HfZr₃O₈ (hafnium zirconium oxide) [Pm] | DFT (PBEsol) | atomic volume: 11.7 A^3/atom
W₂MoS₆ (tungsten molybdenum sulfide) [P3m1], +1.5% equibiaxial strain in (0001) | GFN1-xTB (tight binding) (remark: doubtful: it relaxed to a cell whose proportions differ from the given one's by over 8%) | atomic volume: 17.5 A^3/atom
MgZn₂O₃ (magnesium zinc oxide) [P6₃mc] | DFT (PBE) | atomic volume: 12.3 A^3/atom
CdHgSTe [P4/mmm], at 3 GPa | DFT (PBE) | atomic volume: 24.1 A^3/atom
Al1 As2 In2 Sb1 [Imm2] | DFT (r2SCAN) | atomic volume: 28.7 A^3/atom
MoTe₂ (molybdenum telluride) [Pa3̄], at p = 1.5 GPa | rev-vdW-DF2 | atomic volume: 24.9 A^3/atom; vs experimental value: MoTe2 (P63/mmc) at ambient pressure: volume 24.96 Å³/atom (diffraction)
Zn₂Sc₃AlO₈ (zinc scandium aluminum oxide) [R3̄m], +1% equibiaxial strain in (0001) | rigid-ion Morse (force field) | atomic volume: 11.4 A^3/atom
hcp Os, at p = 5 GPa | MACE-MPA-0 (machine-learned potential) | atomic volume: 14.1 A^3/atom; vs experimental value: Os (P63/mmc) at ambient pressure: volume 13.98 Å³/atom (diffraction)
Sr₂MgReO₆ (strontium magnesium rhenium oxide) [Fm3̄m] | DFT (PBE) | atomic volume: 12.7 A^3/atom; vs experimental value: Sr2MgReO6 (I4/mmm): volume 12.30 Å³/atom (diffraction)
NaGe₅ (sodium germanide) [P4̄2₁m] | MACE-MPA-0 (machine-learned potential) | atomic volume: 21.8 A^3/atom
Ge1 Ni3 Pd1 Si3 [Pm], -1% [010] uniaxial strain | PET-OMat-S (machine-learned potential) | atomic volume: 13.2 A^3/atom
zinc-blende SiGe | revTPSS | atomic volume: 21.5 A^3/atom
HfWZr₂Si₄ (hafnium tungsten zirconium silicide) [Pm] | DFT (PBEsol) | atomic volume: 16.2 A^3/atom
intermetallic Mg₂CeLa [Fm3̄m], -0.5% equibiaxial strain in (001) | PET-OMat-S (machine-learned potential) | atomic volume: 29.8 A^3/atom
Ag [Fm-3m] | PBE+rVV10L | atomic volume: 17.4 A^3/atom; vs experimental value: volume 16.87 Å³/atom (diffraction)
As1 Ga2 P1 [Pmn2₁], +2% equibiaxial strain in (001) | DFT (PBEsol) | atomic volume: 21.8 A^3/atom
FePO4 [Cmcm] | DFT (PBEsol) (remark: not the ground state) | atomic volume: 10.8 A^3/atom; vs experimental value: FePO4 (P3121): volume 13.66 Å³/atom (293 K, diffraction)
intermetallic MnZn₃ [P6₃/mmc] | MACE-MPA-0 (machine-learned potential) | atomic volume: 14.2 A^3/atom; vs experimental value: MnZn3 (Pm-3m): volume 14.38 Å³/atom (diffraction)
S1 Se1 Zn2 [P3m1] | MACE-MPA-0 (machine-learned potential) | atomic volume: 22.0 A^3/atom
wurtzite CuBr | GFN1-xTB (tight binding) | atomic volume: 24.5 A^3/atom; vs experimental value: volume 23.77 Å³/atom (diffraction)
α-CsCl [Pm3̄m], +1.5% equibiaxial strain in (001) | PET-OMat-S (machine-learned potential) | atomic volume: 38.2 A^3/atom; vs experimental value: unstrained CsCl (Pm-3m): volume 35.04 Å³/atom (diffraction)
In6AsSb5 [P3m1] | PET-OMat-S (machine-learned potential) | atomic volume: 35.4 A^3/atom
WAl3 [I4/mmm] | DFT-LDA | atomic volume: 14.6 A^3/atom
NbMoSe₄ (niobium molybdenum selenide) [Cm], -1.5% [100] uniaxial strain | r2SCAN+D3(BJ) | atomic volume: 20.7 A^3/atom
intermetallic PtAu [P6̄m2], +1.5% equibiaxial strain in (0001) | revPBE | atomic volume: 17.4 A^3/atom
Cd2 Se1 Te1 [R3m], +1% equibiaxial strain in (0001) | DFT (PBEsol) | atomic volume: 31.5 A^3/atom
HfZrTi₂O₈ (hafnium zirconium titanium oxide) [Pm], +2% equibiaxial strain in (001) | DFT (PBE) | atomic volume: 12.0 A^3/atom
Bi1 Sb1 Se1 Te2 [Cm] | PBEsol+D3(BJ) | atomic volume: 29.1 A^3/atom
Pd₃As (palladium arsenide) [I4̄] | PET-MAD-S 1.6 (machine-learned potential) | atomic volume: 15.3 A^3/atom
Mo1 O9 Te2 [Cmmm] | PW91 | atomic volume: 15.0 A^3/atom
C5 Ge9 Si2 [Pm] | optB88-vdW | atomic volume: 17.8 A^3/atom
Cd2 Mg1 S2 Se1 [P3m1] | DFT (PBE) | atomic volume: 26.3 A^3/atom